orthorhombic TiZr2HfO8 in C222, under uniaxial strain of -1.6% in the [001] direction / PBEsol0 / calculated lowest direct bandgap: 5.362 eV
orthorhombic Si3Ge5 in Pmm2, biaxially strained by +0.75% in the (100) plane / PBEsol (remark: doubtful: the gap is so narrow that the bands may be crossed or inverted) / calculated lowest direct bandgap: 0.457 eV
ZnCdGeSiO6 in R3, +3% uniaxial strain along [0001], other dimensions held / PBEsol / calculated lowest direct bandgap: 2.433 eV
monoclinic TiGeO4 in P2_1/c, uniaxial ε_[100] = -4.5%, ε⊥ = 0 / HSEsol / calculated lowest direct bandgap: 3.320 eV
trigonal InScN2 in P3m1 / HSEsol / calculated lowest direct bandgap: 2.429 eV
zinc-blende GaN in F-43m, +2.4% biaxial strain in the (110) plane / LDA / calculated lowest direct bandgap: 1.377 eV [expt.: unstrained GaN (cubic, F-43m): band gap = 3.23 eV (300 K)]
Sr2ZrTiO6 in I4/m, -0.75% uniaxial strain along [110] / HSE06 / calculated lowest direct bandgap: 4.182 eV
rhombohedral AlLuO3 in R3c, biaxially strained by +1.6% in the (0001) plane / PBEsol / calculated lowest direct bandgap: 4.768 eV
LiNbO3-type ZnSnO3 in R3c, -2% uniaxial strain along [11-20] / PBE0@PBE / calculated lowest direct bandgap: 3.799 eV [expt.: unstrained ZnSnO3 (R3c): band gap = 3.4 eV]
cubic AlGa3N4 in P-43m, under uniaxial strain of -1% in the [111] direction / WC / calculated lowest direct bandgap: 2.050 eV [expt.: AlGa3N4 (alloy, P63mc): band gap = 3.95 eV (film, 106 nm, 300 K, spectroscopic ellipsometry)]
monoclinic Ga2In4P3As3 in Cm, biaxially strained by +1.5% in the (001) plane / LDA (remark: doubtful: the gap is so narrow that the bands may be crossed or inverted) / calculated lowest direct bandgap: 0.072 eV
monoclinic Sc3Li2NaN3Cl3 in Cm / AM05 / calculated lowest direct bandgap: 3.532 eV